* Zn$_4$S$_2$SeTe (Pmm2), -3% (010) biaxial strain, out-of-plane dimension fixed: HSE06@PBE calculated direct gap E$_g$,dir 2.218 eV
* orthorhombic TiNiSi (Pnma): GGA-PBE volume per atom 13 Å³/atom [experiment: volume = 13.19 Å³/atom (diffraction)]
* Tl$_4$Ga$_4$SSe$_7$ (P3m1): r²SCAN+D3(BJ) volumetric mass density 6.441 g/cc, ⟨d$_{NN}$⟩ 2.562 Å, unit-cell parameter a 3.894 Å, unit-cell edge length c 33.01 Å, avg. NN distance at the Tl site (4 neighbors) 2.657 Å
* Ag2Hf2MnF14 (C2/m): r²SCAN largest local spin magnetic moment μ$_{spin}$ 4.320 μ_B
* ZnSO4 (F-43m): r²SCAN electron effective mass 0.52 m0
* Tl$_2$O$_3$ (R$\bar{3}$c): LDA (remark: without LO-TO splitting) highest optical phonon frequency at Γ 523 1/cm
* sulvanite-type Cu3TaSe4 (P-43m), +2.4% uniaxial strain along [111]: r²SCAN reciprocal of the direction-averaged inverse hole effective mass 0.681 m0, elastic strain energy 2.069 meV per atom, tension-positive uniaxial stress 1.210 GPa
* ordered In$_{0.2}$Ga$_{0.8}$P (R3m): PET-OMat-S (machine-learned potential) C$_{44}$ 38.92 GPa
* HfWTi$_2$O$_8$ (P$\bar{4}$m2), under biaxial strain of +2% in the (110) plane: GGA-PBEsol (remark: doubtful) electronic density of states near the Fermi level (within about 0.4 eV) 0.448 states/eV per atom, spin polarization near the Fermi level 45.79 %
* TiO$_2$(B): GFN1-xTB (tight binding) (remark: doubtful) electron effective mass 2.45 m0 [experiment: TiO2 (anatase, I41/amd): electron mass = 1 m_e (smallest effective mass, slightly oxygen-deficient)]
* PtGe$_2$ (P6/mmm): r²SCAN volume per atom 17 Å³/atom [experiment: PtGe2 (Pnnm): volume = 17.39 Å³/atom (diffraction)]
* pyrite-type RhSe$_2$: GGA-PBE volume per atom 19 Å³/atom [experiment: volume = 17.84 Å³/atom (diffraction)]